BEEF-vdW predicts that P incorporated on the Te sublattice (next to 5 La and 1 Te) in La3NTe3 [C2/m] (with 5.56% phosphorus) has a calculated max. energy gap near EF of 0.496 eV and a calculated HOMO-LUMO gap of 0.496 eV.
PBE0 gives N incorporated on the O sublattice (site 1 of 3) in zinc metasilicate [R3m] (with 4.76% nitrogen) a calculated max. energy gap near EF of 3.590 eV, a calculated HOMO-LUMO gap of 3.590 eV, a net magnetic moment of the simulation cell (spin only) of 1 μ_B and a highest spin moment of any atom of 0.590 μ_B.
r2SCAN meta-GGA gives a neutral missing S atom (site 4 of 6) in Zn7S6Te [R3m] (periodic cell with 42 atoms) a calculated max. energy gap near EF of 0.517 eV and a calculated HOMO-LUMO gap of 0.517 eV.
In the lab, HfSe2 (P-3m1) shows a band gap of 1.1 eV. DFT-LDA gives 1T-HfSe2 [P-3m1] a calculated max. energy gap near EF of 0.353 eV and a calculated HOMO-LUMO gap of 0.353 eV.
HSE12s predicts that a neutral Se vacancy in K2PbSSe [P-1] (30-atom cell) has a calculated max. energy gap near EF of 1.261 eV and a calculated HOMO-LUMO gap of 0.563 eV.
HSE06 hybrid DFT gives cubic Rb2TiF6 [Fm-3m] a calculated max. energy gap near EF of 7.324 eV and a calculated HOMO-LUMO gap of 7.324 eV.
HSE06 hybrid DFT gives O incorporated on the S sublattice (site 4 of 7) in In8SeS7 [Pm] (1 in every 14 substituted) a calculated max. energy gap near EF of 2.178 eV and a calculated HOMO-LUMO gap of 2.178 eV.
DFT (PBEsol) gives Ba2LaTaO6 [C2/m] a calculated max. energy gap near EF of 3.592 eV and a calculated HOMO-LUMO gap of 3.592 eV.
N12-SX predicts that a neutral Cd-on-Sc antisite in Sc4CdZnO8 [F-43m] (28-atom cell) has a calculated max. energy gap near EF of 3.525 eV, a calculated HOMO-LUMO gap of 0.092 eV, a net magnetic moment of the simulation cell (spin only) of 1 μ_B and a highest spin moment of any atom of 0.149 μ_B.
HSE06 hybrid DFT predicts that a neutral missing F atom in ZrVO4F [C2/m] (periodic cell with 28 atoms) has a calculated max. energy gap near EF of 3.259 eV, a calculated HOMO-LUMO gap of 0.336 eV, a net magnetic moment of the simulation cell (spin only) of 1 μ_B and a highest spin moment of any atom of 0.380 μ_B.
In the lab, Cu2ZnSiSe4 (Pmn21) shows a band gap of 2.35 eV (roughly, a direct gap, at room temperature, by electrolyte electroreflectance, on a single crystal). r2SCAN+D3(BJ) predicts that I incorporated on the Se sublattice (site 3 of 3) in wurtzstannite copper zinc silicon selenide (1 in every 16 substituted) has a calculated max. energy gap near EF of 0.713 eV and a calculated HOMO-LUMO gap of 0.000 eV.
DFT (PBEsol) predicts that a neutral Cs vacancy in Cs2CaSe2 [C2/c] (30-atom cell) has a calculated max. energy gap near EF of 2.358 eV and a calculated HOMO-LUMO gap of 0.000 eV.
SCAN+rVV10 gives As incorporated on the Se sublattice (site 4 of 8) in Cu4Ga3AlSe8 [P1] (1 in every 16 substituted) a calculated max. energy gap near EF of 0.592 eV and a calculated HOMO-LUMO gap of 0.000 eV.
HSE06 hybrid DFT predicts that Ga6AlAsSb6 [Imm2] has a calculated max. energy gap near EF of 0.940 eV and a calculated HOMO-LUMO gap of 0.940 eV.
When undoped GaS (P63/mmc) is measured, the band gap is 2.5 eV. evGW0@r2SCAN gives Al incorporated on the Ga sublattice in hexagonal gallium(II) sulfide (1 in every 16 substituted) a calculated max. energy gap near EF of 2.693 eV and a calculated HOMO-LUMO gap of 2.693 eV.
Experiment gives LaGaO3 (Pnma) a band gap of 4.4 eV. DD-RSH-CAM gives rhombohedral lanthanum gallate a calculated max. energy gap near EF of 6.712 eV and a calculated HOMO-LUMO gap of 6.712 eV.
HSE06+D3(BJ) gives Ta incorporated on the Hf sublattice (next to 4 S and 2 Se) in Hf3TiS7Se [Cm] (1 in every 9 substituted) a calculated max. energy gap near EF of 1.073 eV and a calculated HOMO-LUMO gap of 0.000 eV.
RS-DDH predicts that Bi substituting for Sb (site 2 of 2) in Al2PSb [R3m] (1 in 8) has a calculated max. energy gap near EF of 0.913 eV and a calculated HOMO-LUMO gap of 0.913 eV.
HSE06 hybrid DFT gives N substituting for O (site 5 of 6) in CdZn5O6 [Cm] (8.33% N) a calculated max. energy gap near EF of 1.091 eV, a calculated HOMO-LUMO gap of 1.091 eV, a net magnetic moment of the simulation cell (spin only) of 1 μ_B and a highest spin moment of any atom of 0.486 μ_B.
GW (G0W0 from HSE06) gives a neutral missing O atom (site 2 of 4) in Ba2YB2O6Cl [P21/m] (periodic cell with 48 atoms) a calculated max. energy gap near EF of 4.476 eV and a calculated HOMO-LUMO gap of 4.476 eV.
DFT (PBEsol) gives Cl incorporated on the S sublattice in a sheet of strontium dithionate (with 12.5% chlorine) (remark: doubtful) a calculated max. energy gap near EF of 2.610 eV.
In the lab, undoped SrHfO3 (cubic perovskite, Pm-3m) shows a band gap of 6.1 eV. HSE06 hybrid DFT predicts that Mo substituting for Sr in tetragonal SrHfO3 [I4/mcm] (1 in 8) (remark: doubtful) has a calculated max. energy gap near EF of 1.871 eV.
HSE06 hybrid DFT gives a neutral missing Ga atom in RaGaAs [P3m1] (periodic cell with 27 atoms) a calculated max. energy gap near EF of 0.448 eV and a calculated HOMO-LUMO gap of 0.000 eV.
TASK predicts that Sc4Al3N7 [R3m] has a calculated max. energy gap near EF of 1.063 eV and a calculated HOMO-LUMO gap of 1.063 eV.